VOBr, free-standing 2D crystal, isotropic in-plane strain of +1% / r2SCAN meta-GGA / electron affinity 5.33 eV
P2Te3 [Pnma], -3% (100) biaxial strain / PBE+D3(BJ) / energy relative to the unstrained cell 14.16 meV/atom / mean in-plane stress, positive in tension -2.904 GPa
RbTl2Bi [Fm-3m], +1.6% (001) biaxial strain / PW91 / density of states within about 0.2 eV of the Fermi level 0.179 states/eV per atom / mean Fermi velocity 5.533 10⁵ m/s
Sb2Ti2O7 [Fd-3m] / SevenNet-0 (machine-learned potential) (remark: without LO-TO splitting) / highest zone-center phonon 692 cm⁻¹
BiIn2GaSe6 [R3] / SevenNet-0 (machine-learned potential) / formation energy -0.38 eV per atom
AgCuAl3 [Cm] / RPBE+D3 / density of states within about 0.2 eV of the Fermi level 0.315 states/eV per atom
MgCdW2O8 [P2], +1.2% uniaxial strain along [001] / DFT (PBE) (remark: doubtful) / hole mass (harmonic mean over directions) 2.331 m_e
Hf2ZrTiO8 [Cm], +3% strain applied along the [001] axis / DFT (PBEsol) / volume 13.4 Å³ per atom
Zr3Ga2 [P4/mbm], +4.5% shear deformation between [100] and [001] / DFT (PBEsol) / density of states within about 0.2 eV of the Fermi level 1.073 states/eV per atom / energy relative to the unstrained cell 10.90 meV/atom / shear stress 3.982 GPa
ordered GaTe0.5Se0.5 [P-3m1] / PET-OMat-S (machine-learned potential) (remark: doubtful: it includes the strain energy of another functional's geometry) / energy relative to the P-6m2 order with 30% unlike pairs 1.414 meV/atom
Hg4SbB3O10 [Cm] / HSE06@PBE / calculated band gap 2.65 eV
cubic RbCaCl3 / DFT (PBE) / volume 32.1 Å³ per atom
CePd2Ge2 [I4/mmm], at 8 GPa / r2SCAN meta-GGA / lattice constant a 4.185 Å / density 9.386 g/cm³ / mean distance to the nearest neighbour 2.580 Å / mean distance from the Ce site to its 16 nearest neighbours 3.231 Å; vs experimental value: CePd2Ge2 (ThCr2Si2-type tetragonal, I4/mmm) at ambient pressure: a = 4.337, c = 10.051 Å (powder XRD)
Ge3Si [P63mc], +3% shear strain between [0001] and [1-100] / PET-MAD-S 1.6 (machine-learned potential) (remark: without LO-TO splitting) / highest zone-center phonon 394 cm⁻¹
HoFeGe [Pnma] / DFT (PBE) / volume 17.9 Å³ per atom
Ti3GeO8 [Cmmm] / rigid-ion Morse (force field) / volume 10.2 Å³ per atom
ordered Si0.5Ge0.5 [Ama2], -0.8% strain applied along the [100] axis / DFT-LDA / lowest optical phonon at the zone centre (negative if imaginary) 71.48 cm⁻¹
KNa2AuO2 [Imm2] / DFT (PBE) / volume 21.2 Å³ per atom; vs experimental value: KNa2AuO2 (Pnnm): volume 18.71 Å³/atom (diffraction)
NbTiCoSi2 [I-4m2] / DFT (PBE) / density 5.820 g/cm³ / mean distance to the nearest neighbour 2.453 Å / lattice constant a 3.633 Å / lattice constant c 11.06 Å / mean distance from the Nb site to its 16 nearest neighbours 3.061 Å
SnC [P3m1] / rVV10 / density 6.211 g/cm³ / mean distance to the nearest neighbour 2.088 Å / lattice constant a 3.190 Å / lattice constant c 11.89 Å / mean distance from the Sn site to its first shell of neighbours 2.174 Å
MnS2 [R-3m] / DFT-LDA (remark: doubtful: it includes the strain energy of another functional's geometry) / energy relative to the pyrite structure 125.4 meV/atom
GeSnSSe [R3m], at 4 GPa / PET-MAD-S 1.6 (machine-learned potential) / volume 22.3 Å³ per atom
Lu4Ti3O12 [R-3], under an applied pressure of 8 GPa / rev-vdW-DF2 / electron effective mass 1.31 electron masses
GaBAsP [R3m] / r2SCAN+rVV10 / volume 16.8 Å³ per atom